When CdSnS2 (cadmium tin sulfide) (P-6m2, hexagonal) is calculated with GGA-PBE, the theoretical VBM–CBM gap is 0.00 eV. We ran r²SCAN on nickeline (NiAs) (P63/mmc, hexagonal) (at 2 GPa) and found that its theoretical VBM–CBM gap is 0.00 eV. When NiAs (niccolite, P63/mmc) at ambient pressure is measured, the band gap is 0 eV (metallic, no gap). When Cs2AgBiCl6 double perovskite (at 4 GPa) is calculated with HSE06@PBE, the theoretical VBM–CBM gap is 2.54 eV. Measurements on Cs2AgBiCl6 (elpasolite (double perovskite), Fm-3m) at ambient pressure find a band gap of 2.77 eV (powder, indirect). We ran DFT-LDA on K2NiF4-type Sr2TiO4 and found that its theoretical VBM–CBM gap is 1.97 eV. Experimentally, it has a band gap of 3.52 eV (powder, 295 K, diffuse reflectance). We ran GGA-PBEsol on intermetallic Ta3Ru2Al (P4/mmm, tetragonal) and found that its theoretical VBM–CBM gap is 0.00 eV. When antifluorite Li2Te (Fm-3m) is calculated with HSE06@PBE, the theoretical VBM–CBM gap is 3.10 eV. We ran GLLB-SC on PtS (platinum sulfide) (P42/mmc, tetragonal) (+1.5% uniaxial strain along [001]) and found that its theoretical VBM–CBM gap is 1.03 eV. Experiment gives unstrained PtS (tetragonal, B17, P42/mmc) an optical gap of 0.8 eV (polycrystal). We ran rSCAN on ordered Ga0.5Sc0.5N (P3m1, trigonal) and found that its theoretical VBM–CBM gap is 2.86 eV.